{"compound": "KAlSe2", "space_group": "I-42d, no. 122", "system": "at a pressure of 4 GPa", "method": "HSE06", "lattice constant a [Å]": 7.122, "lattice constant c [Å]": 8.031, "density [g/cm³]": 3.653, "mean distance to the nearest neighbour [Å]": 2.554, "shortest distance from K to its first shell of neighbours [Å]": 3.141, "longest distance from K to its first shell of neighbours [Å]": 3.141}
{"compound": "Sc2InS", "space_group": "R-3m", "system": "-3% uniaxial strain along [1-100]", "method": "r2SCAN", "lattice constant a [Å]": 3.498, "lattice constant c [Å]": 22.91, "density [g/cm³]": 4.773, "mean distance to the nearest neighbour [Å]": 2.663, "shortest distance from S to its first shell of neighbours [Å]": 2.526, "longest distance from S to its first shell of neighbours [Å]": 2.546}
{"compound": "K2TaCl6", "space_group": "Fm-3m", "measured": "a = 9.993 Å (293 K, diffraction); K2TaCl6 (phase not stated): density 3.017 g/cm³", "method": "r2SCAN", "lattice constant a [Å]": 9.868, "density [g/cm³]": 3.261, "mean distance to the nearest neighbour [Å]": 2.644}
{"compound": "BaEu4Y4", "space_group": "I4/mmm, no. 139", "method": "PBEsol", "lattice constant a [Å]": 10.97, "lattice constant c [Å]": 5.186, "density [g/cm³]": 5.855, "mean distance to the nearest neighbour [Å]": 3.591}
{"compound": "W3S2Se2Te2", "space_group": "P3m1, no. 156", "system": "biaxial ε∥ = -1%, (0001) plane", "method": "r²SCAN+D3(BJ)", "lattice constant a [Å]": 3.289, "lattice constant c [Å]": 20.55, "density [g/cm³]": 8.876, "mean distance to the nearest neighbour [Å]": 2.550, "shortest distance from W to its first shell of neighbours [Å]": 2.433, "longest distance from W to its first shell of neighbours [Å]": 2.689}
{"compound": "AlB4Sb3As2", "space_group": "R3m", "system": "+0.75% uniaxial strain along [11-20]", "method": "PBEsol", "lattice constant a [Å]": 3.597, "lattice constant c [Å]": 47.44, "density [g/cm³]": 5.463, "mean distance to the nearest neighbour [Å]": 2.206, "shortest distance from As to its first shell of neighbours [Å]": 2.062, "longest distance from As to its first shell of neighbours [Å]": 2.182}
{"compound": "Na2LiNiH6", "space_group": "Fm-3m, no. 225", "method": "r2SCAN", "lattice constant a [Å]": 7.027, "density [g/cm³]": 2.252, "mean distance to the nearest neighbour [Å]": 1.791, "shortest distance from Na to its first shell of neighbours [Å]": 2.492, "longest distance from Na to its first shell of neighbours [Å]": 2.492}
{"compound": "orthorhombic SrCuO2", "measured": "a = 3.58, b = 16.33, c = 3.92 Å (on the paper's own axes), density 5.32 g/cm³ (single crystal, X-ray density)", "method": "r2SCAN", "lattice constant a [Å]": 3.599, "lattice constant b [Å]": 16.20, "lattice constant c [Å]": 3.930, "density [g/cm³]": 5.309, "mean distance to the nearest neighbour [Å]": 2.043, "shortest distance from Cu to its first shell of neighbours [Å]": 1.893}
{"compound": "PbCd3S4", "space_group": "Pm, no. 6", "method": "HSE06", "lattice constant a [Å]": 7.095, "lattice constant b [Å]": 4.203, "lattice constant c [Å]": 7.432, "density [g/cm³]": 5.051, "mean distance to the nearest neighbour [Å]": 2.574}
{"compound": "Mo3PtS7Te", "space_group": "Pm", "system": "-1.2% uniaxial strain along [100]", "method": "r²SCAN+D3(BJ)", "lattice constant a [Å]": 5.582, "lattice constant b [Å]": 3.326, "lattice constant c [Å]": 12.77, "density [g/cm³]": 5.878, "mean distance to the nearest neighbour [Å]": 2.396, "shortest distance from Te to its first shell of neighbours [Å]": 2.708}
{"compound": "BaSrNb4O12 (SBN50)", "space_group": "P2/m, no. 10", "system": "biaxial ε∥ = +1.2%, (100) plane", "method": "r2SCAN", "lattice constant a [Å]": 5.945, "lattice constant b [Å]": 3.920, "lattice constant c [Å]": 10.62, "density [g/cm³]": 5.289, "mean distance to the nearest neighbour [Å]": 1.989, "shortest distance from Nb to its first shell of neighbours [Å]": 1.873}
{"compound": "brannerite-type zinc metavanadate", "space_group": "C2/m, no. 12", "measured": "a = 9.265, b = 3.524, c = 6.589 Å (monoclinic ambient phase, 300 K, powder XRD, on the paper's own axes); ZnV2O6 (C2): density 4.38 g/cm³ (single crystal, X-ray density)", "method": "r2SCAN", "lattice constant a [Å]": 9.259, "lattice constant b [Å]": 3.496, "density [g/cm³]": 4.432, "mean distance to the nearest neighbour [Å]": 1.746, "β of the conventional cell [°]": 112.0, "longest distance from O to its first shell of neighbours [Å]": 1.844}
{"compound": "BiF3 (bismuth(III) fluoride)", "space_group": "P6_3/mmc, no. 194", "measured": "BiF3 (phase not stated): density 8.3 g/cm³", "method": "HSE06", "lattice constant a [Å]": 4.086, "lattice constant c [Å]": 7.166, "density [g/cm³]": 8.525, "mean distance to the nearest neighbour [Å]": 2.349, "shortest distance from Bi to its first shell of neighbours [Å]": 2.345, "longest distance from Bi to its first shell of neighbours [Å]": 2.664}
{"compound": "C14H16Cu2N8S4", "space_group": "P-1", "measured": "a = 7.668, b = 8.251, c = 8.861 Å (100 K, X-ray diffraction, on the paper's own axes)", "method": "r²SCAN+D3(BJ)", "lattice constant a [Å]": 7.269, "lattice constant b [Å]": 8.354, "lattice constant c [Å]": 8.775, "density [g/cm³]": 1.941, "mean distance to the nearest neighbour [Å]": 1.224, "shortest distance from C to its first shell of neighbours [Å]": 1.080}
{"compound": "Ti2FePdBi2", "space_group": "I-42d", "system": "at 2.5 GPa", "method": "HSE06", "lattice constant a [Å]": 6.105, "lattice constant c [Å]": 12.04, "density [g/cm³]": 10.00, "mean distance to the nearest neighbour [Å]": 2.593, "mean distance from the Bi site to its 10 nearest neighbours [Å]": 2.877}
{"compound": "Ni3Ag3Sn2", "space_group": "P4mm, no. 99", "system": "biaxial ε∥ = -2.4%, (001) plane", "method": "r2SCAN", "lattice constant a [Å]": 3.998, "lattice constant c [Å]": 7.809, "density [g/cm³]": 9.807, "mean distance to the nearest neighbour [Å]": 2.658, "shortest distance from Ag to its first shell of neighbours [Å]": 2.761, "longest distance from Ag to its first shell of neighbours [Å]": 3.136}